| Compound | Space group | Case | expt. | Theory | Remark | Result |
|---|---|---|---|---|---|---|
| strontium orthoplumbate | Pbam | neutral missing oxygen atom (v_O) (next to 1 Pb), supercell size: 28 atoms, reference: pure elements | - | PBEsol | - | energy of formation 3.0 eV |
| tin disulfide | Fd-3m | (001) surface, d_slab = 10.6 Å | SnS2 (2H polytype, hexagonal layered, P-3m1): electron affinity 4.16 eV (single crystal, (001) face, 300 K, IPES and XPS secondary electron cut-off) | PW91 | - | EA 5.2 eV |
| Hf2SiAs3 | P-4m2 | lead replacing arsenic (Pb_As) (8-fold site), 1 out of 12 | - | PET-OMAD-S (machine-learned potential) | - | ΔE_sub 2.4 eV |
| Pb3Sn | C2/m | - | - | PBEsol | - | calculated density 10.52 g cm⁻³; mean interatomic distance between lead and its 12 nearest neighbouring atoms 3.470 Å |
| WMoTe4 | P21/m | - | - | LDA | - | average DOS within approximately ±0.4 eV of the Fermi level 0.336 states/eV per atom |
| MoReS4 | Cm | nanosheet, number of layers: 1 | - | PBE | - | workfunction 4.5 eV |
| Nb2Ti2CN3 | Cmmm | neutral Ti vacancy, 32-atom cell, from the pure elements | - | r2SCAN | doubtful: it includes the strain energy of another functional's geometry | energy of formation 3.0 eV |
| Sr4PdPb | Pmn21 | (100) surface, 8.0 Å film | - | PBE | - | EA 2.7 eV |